Simulation summary

Within PBEsol, AuCoS$_2$ in P2/c, monoclinic (remark: without LO-TO splitting) is found to have a highest Γ-point phonon frequency of 410 cm^-1.
zinc sulfide in P3m1, trigonal was studied in PBEsol (remark: without LO-TO splitting), where its highest Γ-point phonon frequency equals 339 cm^-1. Experiment gives ZnS (F-43m) a highest zone-centre phonon of 277.5 cm⁻¹ (16 K, Raman scattering).